## NaIn<sub>3</sub> [Pm-3m]
PBEsol results
cell volume per atom: 24.4 Å3/atom

## Cs<sub>2</sub>WI<sub>6</sub> [Fm-3m]
PBE results
cell volume per atom: 45.8 Å3/atom

## BaPbZr<sub>2</sub>O<sub>6</sub> [P4/mmm]
MACE-MPA-0 (machine-learned potential) results
cell volume per atom: 15.2 Å3/atom

## VRuSi [P31m]
PET-OMat-S (machine-learned potential) results
remark: doubtful
cell volume per atom: 13.7 Å3/atom

## MgVAsO<sub>6</sub> [Cm], at 4.5 GPa
optB88-vdW results
cell volume per atom: 10.8 Å3/atom

## MoAs<sub>2</sub> [C2/m], started as C2
PBEsol results
cell volume per atom: 16.6 Å3/atom
expt.: MoAs2 (C2): volume = 16.77 Å³/atom (diffraction)

## HfZrS<sub>4</sub> [P2<sub>1</sub>/c]
PET-OMAD-S (machine-learned potential) results
cell volume per atom: 21.6 Å3/atom

## Cd<sub>5</sub>S<sub>3</sub>Se<sub>2</sub> [Cm], -1.5% biaxial strain in the (001) plane
PET-OMAD-S (machine-learned potential) results
cell volume per atom: 25.7 Å3/atom

## TaGe [F-43m]
WC results
cell volume per atom: 24.2 Å3/atom

## GaAlAsSb [P3m1]
AM05 results
cell volume per atom: 26.1 Å3/atom

## CdHgS<sub>2</sub> [P3m1], P3m1 order with 17% unlike pairs
PET-MAD-S 1.6+D3(BJ) (machine-learned potential) results
cell volume per atom: 25.4 Å3/atom

## InGaAlSb<sub>3</sub> [P3m1]
BLYP results
cell volume per atom: 34.6 Å3/atom

## alpha-Co [P6<sub>3</sub>/mmc]
PBEsol results
cell volume per atom: 10.4 Å3/atom
expt.: volume = 11.07 Å³/atom (diffraction)

## C15 Au<sub>2</sub>Pb, +3.6% biaxial strain in the (110) plane
SCAN results
cell volume per atom: 21.7 Å3/atom
expt.: unstrained Au2Pb (Fd-3m): volume = 20.75 Å³/atom (diffraction)

## BaTaO<sub>3</sub> [P6<sub>3</sub>/mmc]
PET-MAD-S 1.6 (machine-learned potential) results
cell volume per atom: 14.5 Å3/atom

## HfTi3O8 [Cmmm], +1% biaxial strain in the (001) plane
SevenNet-l3i5 (machine-learned potential) results
cell volume per atom: 11.3 Å3/atom

## RuCo<sub>4</sub>Si<sub>10</sub> [R-3m]
PBE results
cell volume per atom: 13.3 Å3/atom

## kalsilite (KAlSiO4) [P63], -3% biaxial strain in the (11-20) plane
PBEsol results
cell volume per atom: 13.9 Å3/atom
expt.: unstrained KAlSiO4 (P63): volume = 14.32 Å³/atom (diffraction)

## Y<sub>4</sub>Te<sub>3</sub> [R-3m]
r2SCAN+rVV10 results
cell volume per atom: 30.3 Å3/atom

## Ba<sub>2</sub>Au<sub>3</sub>Sc<sub>3</sub>O<sub>8</sub> [R32]
PBE results
cell volume per atom: 16.3 Å3/atom

## Cd<sub>3</sub>ZnTe<sub>2</sub>Se<sub>2</sub> [Amm2], -2.4% uniaxial strain along [001]
vdW-DF-cx results
cell volume per atom: 29.4 Å3/atom

## Mo<sub>2</sub>Se<sub>3</sub>Te [P3m1], -2.4% biaxial strain in the (0001) plane
PBE+D3(BJ) results
cell volume per atom: 20.0 Å3/atom

## Ru<sub>5</sub>Pt<sub>3</sub> [P-6m2], +1% biaxial strain in the (0001) plane
PBEsol results
cell volume per atom: 14.2 Å3/atom

## HfVO<sub>4</sub> [P2<sub>1</sub>], +3% biaxial strain in the (010) plane
PBE results
cell volume per atom: 11.8 Å3/atom

## HgZn<sub>3</sub>S<sub>4</sub> [Pm], +2% biaxial strain in the (010) plane
r2SCAN results
cell volume per atom: 21.5 Å3/atom

## ZrSiC<sub>2</sub> [P3m1]
MACE-MPA-0 (machine-learned potential) results
cell volume per atom: 13.5 Å3/atom

## SrAl<sub>2</sub>Si<sub>2</sub> [P-3m1]
LAK results
cell volume per atom: 22.8 Å3/atom

## TiVO<sub>4</sub> [I-4m2], +1% uniaxial strain along [001]
PBE results
cell volume per atom: 11.4 Å3/atom

## zinc-blende BP [F-43m]
PBEsol results
cell volume per atom: 11.6 Å3/atom
expt.: volume = 11.68 Å³/atom (diffraction)

## WMoS<sub>3</sub>Se [P3m1]
PBE+D3(BJ) results
cell volume per atom: 17.9 Å3/atom

## CeNi<sub>4</sub>Si [Cmmm]
PBE results
cell volume per atom: 13.9 Å3/atom

## SnPbSi<sub>2</sub>Ge<sub>4</sub> [I-4], +1% biaxial strain in the (001) plane
PET-OMat-S (machine-learned potential) results
cell volume per atom: 26.4 Å3/atom